Computed values

PET-OMAD-S (machine-learned potential) run on rhombohedral GaBP₂ in R3m, No. 160, -1% (0001) biaxial strain finished: lowest q = 0 optical phonon frequency ν_opt (minus sign if imaginary) = 115.1 cm⁻¹
GGA-PBEsol run on cubic ordered Sn₀.₃₇₅Si₀.₆₂₅ in P4̄3m, No. 215 finished: second-order elastic constant C44 = 51.95 GPa
PBE+D3(BJ) run on tetragonal AgInTe₂ in P4̄m2, No. 115, pressurized to 1.5 GPa (remark: without LO-TO splitting) finished: top zone-centre optical mode = 180 cm⁻¹ [measured: AgInTe2 (I-42d) at ambient pressure: highest zone-centre phonon 168 cm⁻¹ (far-infrared reflectivity)]
DFT-LDA run on YLuSi2O7 in C2, +1.6% uniaxial strain along [001], other dimensions held finished: theoretical direct band gap = 4.595 eV
GGA-PBEsol run on spinel CdCr₂S₄ in Fd3̄m, No. 227 finished: mean atomic volume = 19 Å3/atom [measured: volume 19.05 Å³/atom (diffraction)]
PET-OMAD-S (machine-learned potential) run on trigonal AuCu₂Br₃ in P3m1, No. 156 (remark: without LO-TO splitting) finished: top zone-centre optical mode = 201 cm⁻¹
SCAN run on α-MnS, +2.4% (001) biaxial strain (remark: not the ground state) finished: magnetization M = 2.5 μB/atom
PBE+D3(BJ) run on rhombohedral ordered GaTe₀.₅Se₀.₅ in R3m, No. 160 finished: ⟨dNN⟩ = 2.518 Å, a-axis length = 3.940 Å, average Ga-site bond length (4 nearest neighbors) = 2.552 Å